DFT results

formula, space group, system, theory, remark, result, experiment
Zr₂S₃, C2/m, -, optPBE-vdW, -, reflectance at 589 nm 26.67 %; refractive index at 589 nm 1.776; extinction coefficient at 589 nm 1.408; refractive index at 193 nm 2.099; extinction coefficient at 193 nm 2.012, -
CsOsBr₆, R-3m, -, N12-SX, -, calculated band gap 1.31 eV, -
NbAlMo₆, P4/mmm, -, r2SCAN, -, calculated band gap 0.00 eV, -
LaPbO₂Br, I4mm, -, PBEsol, without LO-TO splitting, top optical phonon 421 cm⁻¹, -
NiFe2Se4, C2/m, -1.5% biaxial strain in the (001) plane, PBEsol+DMFT, -, largest lasting moment of a d shell in the paramagnet 1.809 μB; largest instantaneous moment of a d shell 2.396 μB; mass enhancement of the quasiparticles 3.299, -
FeAg3C6N6, P-31m, -, PBEsol, -, net moment 0.06 μB per atom, -
ordered ZnS₀.₈Te₀.₂, I-4, -, HSE06, -, volume 21.5 Å³ per atom, -
half-Heusler VCoGe, -, -, PBEsol, -, lowest optical phonon at the zone centre (negative if imaginary) 256.3 cm⁻¹, -
MnCo₂Al₃, I4/mmm, -, PBEsol, -, net moment 0.26 μB per atom, -
Rb₂PdF₃Cl, Amm2, -, PBEsol, without LO-TO splitting, top optical phonon 504 cm⁻¹, -
infinite-layer CaCuO₂, -, -, rMS-RPBEl, -, volume 12.2 Å³ per atom, -
C6H6S6, P21/c, +1.6% uniaxial strain along [010], HSE06+D3, -, lattice constant a 8.082 Å; lattice constant b 6.260 Å; lattice constant c 10.28 Å; density 1.764 g/cm³; mean distance to the nearest neighbour 1.311 Å; shortest distance from C to its first shell of neighbours 1.084 Å, "C6H6S6 (P21/c): a = 8.111, b = 6.146, c = 10.242 Å (293 K, X-ray diffraction, on the paper's own axes)"